First-principles data

Cd₅S₂Se₂Te [I-4m2], -1.5% [001] uniaxial strain by PET-OMat-S (machine-learned potential) -> elastic strain energy 0.490 meV per atom, stress along the uniaxial loading direction (positive for tension) -0.356 GPa
Sn2GeSi [R3m] by SevenNet-l3i5 (machine-learned potential) -> elastic stiffness constant C44 18.87 GPa, Poisson's ratio (Voigt–Reuss–Hill average) 0.352, theoretical Vickers hardness (Hv, empirical model) 2.765 GPa, isotropic aggregate VP 4.014 km/s, transverse elastic wave velocity in the polycrystal 1.916 km/s, θD from elastic constants 210.9 K
NaP₂BiSe₆ [P2₁] by DFT (PBE) -> shortest bond length from Bi to its first coordination sphere 2.877 Å, maximum first-shell Bi–neighbour separation r_max 3.192 Å
SnInAg₆ [Pmm2], +1.5% biaxial strain in (100), no Poisson relaxation by DFT (r2SCAN) -> average nearest-neighbour interatomic distance 2.924 Å, shortest bond length from Ag to its first coordination sphere 2.882 Å, maximum first-shell Ag–neighbour separation r_max 3.133 Å
GeBi4Te7 [P-3m1] by rVV10 -> enthalpy of formation -0.2 eV/atom; vs expt.: formation enthalpy = -191 kJ/mol, or -0.165 eV/atom
Mg₂GeZnO₄ [P4/mmm] by r2SCAN+rVV10 (remark: doubtful: it includes the strain energy of another functional's geometry) -> enthalpy of formation -2.0 eV/atom
Ni₃K₂Si₅O₁₄ [P-1] by PBE+U -> enthalpy of formation -2.6 eV/atom
SnGeSi₂O₈ [Cmm2], +3.6% strain along [100], no Poisson relaxation by DFT (PBEsol) -> average nearest-neighbour interatomic distance 1.825 Å, shortest bond length from Si to its first coordination sphere 1.790 Å, maximum first-shell Si–neighbour separation r_max 1.907 Å
rock-salt scandium(III) nitride, +2.4% equibiaxial strain in (001) by PW91 -> V/N 12 A^3/atom; vs expt.: unstrained ScN (Fm-3m): volume = 11.39 Å³/atom (diffraction)
Zr₅C₂N₃ [C2/m] by DFT (r2SCAN) -> unit-cell edge length a 10.38 Å, b 4.630 Å, c-axis lattice parameter 7.339 Å, crystallographic density Dx 6.948 g/cm3, average nearest-neighbour interatomic distance 2.299 Å, conventional unit cell angle β 135.0 deg
GeO2 [Pccn], +4.5% biaxial strain in the (001) plane, other dimensions held by DFT (PBEsol) -> electron band mass 0.36 m_e
Si₃H [P-3m1], +2% biaxial strain in (0001), no Poisson relaxation by PBEsol0 -> calculated Eg 2.2 eV
tetragonal bismuth(III) oxybromide [P4/nmm] by optB88-vdW -> V/N 22 A^3/atom; vs expt.: volume = 20.64 Å³/atom (diffraction)
Zn₂Hg₂S₃Se [P3m1] by DFT (r2SCAN) (remark: doubtful: the gap is so narrow that the bands may be inverted) -> directional harmonic mean hole mass ⟨1/mh*⟩⁻¹ 0.179 m_e
W₇Ru [Im-3m], +0.8% [111] uniaxial strain by CHGNet 0.3.0 (machine-learned potential) -> elastic strain energy 0.712 meV per atom, stress along the uniaxial loading direction (positive for tension) 1.485 GPa
MoTi₄CAs₄ [P3m1] by PET-OMat-S (machine-learned potential) -> VRH shear modulus G 59.83 GPa, Young's modulus (Voigt–Reuss–Hill average) 156.4 GPa, elastic stiffness constant C11 177.7 GPa, elastic stiffness constant C12 86.13 GPa, elastic stiffness constant C13 116.0 GPa, elastic stiffness constant C33 268.9 GPa
NbMoIrAg [Pmm2] by DFT (PBE) -> minimum optical phonon frequency ω_min at the Γ point (imaginary modes negative) 90.35 cm⁻¹
Cd₂PI [R-3m] by MACE-MPA-0 (machine-learned potential) -> minimum optical phonon frequency ω_min at the Γ point (imaginary modes negative) 16.95 cm⁻¹
Pt4SiGe3 [Pm], -1% biaxial strain in the (010) plane by PW91 -> mean density of states in a window of roughly ±0.2 eV centred on EF 0.241 states/eV per atom
Ga3AlN4 [Amm2] by DFT (PBE) -> directional harmonic mean hole mass ⟨1/mh*⟩⁻¹ 0.488 m_e
1T-titanium(IV) selenide by PBE+D3(BJ) -> mean density of states in a window of roughly ±0.2 eV centred on EF 0.314 states/eV per atom, avg. Fermi velocity vF 4.170 10⁵ m/s, VRH shear modulus G 31.42 GPa, Young's modulus (Voigt–Reuss–Hill average) 76.28 GPa, elastic stiffness constant C11 117.7 GPa, elastic stiffness constant C12 26.00 GPa; vs expt.: C11 = 120 GPa (trigonal, single crystal, inelastic neutron scattering), C12 = 42 GPa
HfSiC₂ [R3m] by DFT (PBE) (remark: doubtful) -> electron band mass 0.63 m_e
tungsten(IV) sulfide [P6₃/mmc], -0.8% equibiaxial strain in (0001) by PET-OMAD-S+D3(BJ) (machine-learned potential) -> V/N 16 A^3/atom; vs expt.: unstrained WS2 (P63/mmc): volume = 17.68 Å³/atom (diffraction)
Ga₄TeSe₂S [P3m1], -1.5% equibiaxial strain in (0001) by PET-MAD-S 1.6+D3(BJ) (machine-learned potential) -> elastic strain energy 4.308 meV per atom, avg. in-plane stress (+ = tension) -1.837 GPa